crystal  symmetry  case  method  remark  result  expt.
Nb$_{7}$B$_{4}$C$_{4}$(101) surface  Immm  top layer B, then Nb and C  DFT-r2SCAN  -  surface energy σ 3.30 J m-2  -
Al$_{2}$Sn(BO$_{3}$)$_{2}$F$_{2}$  I4$_{1}$/amd  nitrogen incorporated on the oxygen sublattice, Wyck. 16h, x/a = 0, y/b = 0.01, z/c = 0.88, allowed chemical potentials that minimize the defect's E$_{f}$  r2SCAN with HSE06 band edges  further charges may be stable  formation energy (charge 0, Fermi level at VBM) 2.36 eV; formation energy (charge -1, Fermi level at VBM) 4.53 eV  -
Y$_{5}$ScMg$_{4}$(100) surface  P4/mmm  top layer Sc$_{0.5}$Mg$_{2.5}$ (out of ScMg$_{4}$), then 5 Y  DFT-r2SCAN  -  work function φ 3.39 eV  -
BaV$_{4}$O$_{9}$(10$\bar{1}$) surface  P2/c  top layer O, then O  r2SCAN+U  -  local magnetic moment of the topmost V atoms 0.69 Bohr magnetons  -
marcasite-type RuTe2  Pnnm  Se on Te's site, in the growth that favours it most  r2SCAN with HSE06 band edges  -  formation energy (charge +2, Fermi level at VBM) 1.26 eV; formation energy (charge 0, Fermi level at VBM) 0.28 eV  -
ordered Hf$_{0.5}$Zr$_{0.5}$O$_{2}$  Pc  complex formed by strontium incorporated on the hafnium sublattice and strontium incorporated on the hafnium sublattice, alloy in an ordered configuration  DFT-HSE06  the host may rearrange around Sr_Hf–Sr_Hf(+1); a lower state of Sr_Hf–Sr_Hf(+1) may be missing; the host may rearrange around Sr_Hf–Sr_Hf(0)  charge-state transition level (0/+) referenced to the VBM 0.74 eV; donor ionization energy (0/+) 4.84 eV  -
CdI2-type TiCl$_{2}$(0001) surface  -  top layer Cl, then Ti, from the bulk band edges  DFT-HSE06  -  electron affinity χ 2.83 eV  -
TaRu3  P-6m2  (10-11) surface, ending in Ru over Ru and Ru  DFT-r2SCAN  -  work function φ 4.89 eV  -
orthorhombic LaTaO$_{4}$  -  tantalum self-interstitial  DFT-HSE06  The perfect crystal gains by a distortion that a defect or a carrier set off in another calculation, so it is probably unstable at 0 K, and these numbers are for the undistorted form  charge-state transition level (4+/5+) referenced to the VBM 4.21 eV; charge-state transition level (4+/5+) under the CBM 0.76 eV; charge-state transition level (2+/4+) referenced to the VBM 4.32 eV; charge-state transition level (2+/4+) under the CBM 0.64 eV; charge-state transition level (+/2+) referenced to the VBM 4.39 eV; charge-state transition level (+/2+) under the CBM 0.57 eV  -
(Ta$_{0.75}$Ru$_{0.25}$)$_{2}$O$_{5}$  C2/c  randomly substituted solid solution  DFT-r2SCAN  -  mean abs. μ$_{spin}$ in Ru spheres 1.23 Bohr magnetons  -
Sr$_{2}$Cu$_{2}$O$_{5}$  Pbam  dilute-limit Hf incorporation  DFT-r2SCAN  it replaces Sr  E$_{sol}$ at the solubility limit 0.65 eV; solute relaxation volume -4.8 Å³ per solute atom  -
stannite Ag$_{2}$ZnSnS$_{4}$  -  tin monovacancy  r2SCAN with HSE06 band edges  further charges may be stable  charge-state transition level (-/2+) referenced to the VBM 0.61 eV; charge-state transition level (-/2+) under the CBM 0.73 eV; charge-state transition level (2-/-) referenced to the VBM 1.09 eV; charge-state transition level (2-/-) under the CBM 0.25 eV  -
SiSe$_{2}$  I$\bar{4}$2d  aluminum incorporated on the silicon sublattice, in the growth regime where the defect forms most readily  r2SCAN+rVV10 with HSE06 band edges  further charges may be stable  formation energy (charge 0, Fermi level at VBM) 0.92 eV; formation energy (charge -1, Fermi level at VBM) 1.49 eV  -
NdGa3(BO3)4  R32  Si on Ga's site  r2SCAN with HSE06 band edges  -  no. of unpaired electrons for defect charge +1 0.00; no. of unpaired electrons for defect charge 0 1; no. of unpaired electrons for defect charge -1 0.00  -
Ag$_{3}$Sn$_{2}$Ge$_{3}$P$_{6}$  I$\bar{4}$3m  phosphorus monovacancy, in the growth regime where the defect forms most readily  r2SCAN with HSE06 band edges  -  midgap formation energy 1.26 eV  -
bixbyite In$_{2}$O$_{3}$  -  complex formed by molybdenum incorporated on the indium sublattice and silicon incorporated on the indium sublattice  DFT-HSE06  -  charge-state transition level (3+/4+) referenced to the VBM 1.37 eV; charge-state transition level (3+/4+) under the CBM 1.23 eV; charge-state transition level (2+/3+) referenced to the VBM 2.27 eV; charge-state transition level (2+/3+) under the CBM 0.33 eV  -
rock salt CaTe(210) surface  -  top layer CaTe, then CaTe  r2SCAN+rVV10  -  Δz of surface Ca (positive away from the slab center) -0.20 Å; Δz of surface Te (positive away from the slab center) 0.10 Å  -
AgTiPS5  P-1  -  r2SCAN+rVV10  -  monolayer thickness excluding van der Waals radii 6.38 Å; interlayer spacing in the crystal 6.65 Å; distance of closest approach between atoms of different layers 3.37 Å  -
In$_{2}$Bi(10$\bar{1}$0) surface  P6$_{3}$/mmc  top layer 2 In, then InBi and, on the other side, top layer InBi, then InBi  r2SCAN+rVV10  -  averaged surface energy E$_{surf}$ 0.49 J m-2; half the trace of the mean surface stress tensor (tensile positive) 0.2 N/m  -
BaCuSeF(102) surface  P4/nmm  top layer CuF, then Ba  DFT-r2SCAN  -  Δz of surface Cu (positive away from the slab center) -0.59 Å; Δz of surface F (positive away from the slab center) 0.03 Å  -
ZnBeSi$_{2}$N$_{4}$  I$\bar{4}$  beryllium monovacancy  DFT-HSE06  -  charge-state transition level (2-/-) referenced to the VBM 1.75 eV; charge-state transition level (2-/-) under the CBM 3.04 eV  -
AgCd2AlO4  I-42m  (101) surface, ending in half a plane of Ag over O  DFT-r2SCAN  -  mean in-plane tensile surface stress -0.3 N/m  -
marcasite FeTe$_{2}$(010) surface  Pnnm  top layer Te, then Fe  DFT-r2SCAN  -  mean in-plane tensile surface stress 0.7 N/m  -
PdTe  R$\bar{3}$m  -  r2SCAN+rVV10  -  mean atomic volume 22.6 Å^3/atom  PdTe (P63/mmc): volume = 21.17 Å³/atom (diffraction)